Calculated properties

With PBE, we obtain for the (11-20) surface of Mg2Hg2S3Se in R3m (6.3 Å film) a calculated minimum direct band gap of 1.683 eV.

Calculations on a Ga4AlN5(100) slab in I-4 (film thickness 3.5 Å) with HSE06@PBE yield a calculated minimum direct band gap of 1.705 eV. As measured, Al0.2Ga0.8N (alloy, P63mc) has a band gap of 3.81 eV (film, photoluminescence peak).

With PBE0@PBE, we obtain for a film, in (001) orientation, of SnO2 (film thickness ~8 Å) a calculated minimum direct band gap of 2.884 eV.

Calculations on a sheet of InGaS2 in P-3m1 (3 layers) with HSEsol yield a calculated minimum direct band gap of 2.193 eV.

Calculations on a CdBiS2Cl(001) slab in Pnma (film thickness 6.3 Å) with HSE06@PBE yield a calculated minimum direct band gap of 2.069 eV.

With HSE06@PBE, we obtain for a Na2ZnGeO4(010) slab in C2/m (film thickness 7.6 Å) a calculated minimum direct band gap of 3.046 eV.

Calculations on a zincblende SiC(110) slab (15.4-Å-thick slab passivated with hydrogen) with rSCAN yield a calculated minimum direct band gap of 2.087 eV. Experiment gives bulk SiC (cubic, F-43m) a smallest direct gap of 6.0 eV (300 K).

Calculations on a zincblende SiGe(110) slab (5.9-Å-thick slab passivated with hydrogen) with r2SCANh yield a calculated minimum direct band gap of 2.269 eV.

Calculations on a CdAs(010) slab in Pbca (film thickness 11.7 Å) with HSE06@PBE yield a calculated minimum direct band gap of 0.946 eV.

With PBE, we obtain for an In3PSb2(100) slab in I-4m2 (film thickness 4.5 Å) a calculated minimum direct band gap of 0.722 eV.

With PBE, we obtain for a TlBiSe2(11-20) slab in R-3m (film thickness 10.8 Å) (remark: doubtful: the gap is so narrow that the bands may be crossed or inverted) a calculated minimum direct band gap of 0.322 eV.

With PBE0@PBE, we obtain for WMoO6 in Pm a calculated minimum direct band gap of 4.654 eV.

Calculations on the (010) surface of Ge5Si in Imm2 (6.1 Å film, hydrogen-capped) with PBE0@PBE yield a calculated minimum direct band gap of 2.778 eV.

With HSEsol, we obtain for an Al2PAs(100) slab in Pmn2_1 (film thickness 9.9 Å) a calculated minimum direct band gap of 1.469 eV.

Calculations on a MgSnSSe(11-20) slab in R3m (film thickness 3.9 Å) with LDA yield a calculated minimum direct band gap of 2.384 eV.

Calculations on a sheet of 3R-WS2 in R3m (1 layer) with HSE06@PBE yield a calculated minimum direct band gap of 2.446 eV. As measured, bulk WS2 (3R, R3m) has a smallest direct gap of 2.06 eV (77 K, A exciton transition energy, exciton binding not added).

With PBEsol+D3(BJ), we obtain for a GaAlNAs(11-20) slab in P3m1 (film thickness 10.6 Å) a calculated minimum direct band gap of 0.338 eV.

Calculations on HfPtS4 in P2/m with PBEsol yield a calculated minimum direct band gap of 0.829 eV.

Calculations on an InAl2GaAs3Sb(010) slab in Cm (film thickness 6.2 Å) with PBE0@PBE yield a calculated minimum direct band gap of 1.742 eV.

With HSE06@PBE, we obtain for a BaSrO2(11-20) slab in R-3m (film thickness 9.6 Å) a calculated minimum direct band gap of 2.795 eV.

Calculations on r-BN with PBE0@PBE yield a calculated minimum direct band gap of 6.841 eV. Measurements on BN (hexagonal layered, P63/mmc) find a smallest direct gap of 6.36 eV (film, 300 K, photocurrent excitation spectroscopy).

Calculations on an InAlAsSb(11-20) slab in R3m (film thickness 6.5 Å) with PBE yield a calculated minimum direct band gap of 0.446 eV.

Calculations on the (001) surface of beta-TaNO in P21/c (5.2 Å film) with PBE yield a calculated minimum direct band gap of 1.929 eV. Experiment gives bulk TaNO (P21/c) a smallest direct gap of 2.67 eV (powder, optical).

With BLYP, we obtain for the (11-20) surface of Rb2O in R-3m (10.7 Å film) a calculated minimum direct band gap of 0.374 eV.

Calculations on the (010) surface of ScIn2Cu3O6 in C2/m (14.8 Å film) with PW91 yield a calculated minimum direct band gap of 0.782 eV.

With HSE06@PBE, we obtain for a two-dimensional crystal of Sn4SeS3 in Pm (1-layer) a calculated minimum direct band gap of 1.501 eV. In experiments on SnS0.75Se0.25 (alloy, orthorhombic, Pnma), the smallest direct gap is 1.2 eV (film, UV-Vis transmission).

Calculations on a HfO2(001) slab in Pbca (film thickness 10.1 Å) with HSE06@PBE yield a calculated minimum direct band gap of 5.100 eV. Experiment gives bulk HfO2 (monoclinic, P21/c) a smallest direct gap of 5.61 eV (powder, 300 K, diffuse reflectance).

Calculations on the (11-20) surface of MgHgZn2S4 in P3m1 (7.8 Å film) with HSE06@PBE yield a calculated minimum direct band gap of 2.992 eV.

Calculations on cinnabar-type HgSe in P3121 with r2SCAN+rVV10 yield a calculated minimum direct band gap of 1.277 eV. Measurements on HgSe (F-43m) find a band gap of 0.0 eV (zero-gap material).

With PBE, we obtain for an Ag2O3(010) slab in Fdd2 (film thickness 12.8 Å) a calculated minimum direct band gap of 0.325 eV.

Calculations on an In2Al2BAs5(010) slab in Cm (film thickness 6.0 Å) with HSE06@PBE yield a calculated minimum direct band gap of 0.987 eV.

Calculations on the (001) surface of rock-salt ScN in Fm-3m (15.8 Å film) with HSE03 yield a calculated minimum direct band gap of 0.760 eV. As measured, bulk ScN (rock-salt, Fm-3m) has a smallest direct gap of 2.1 eV.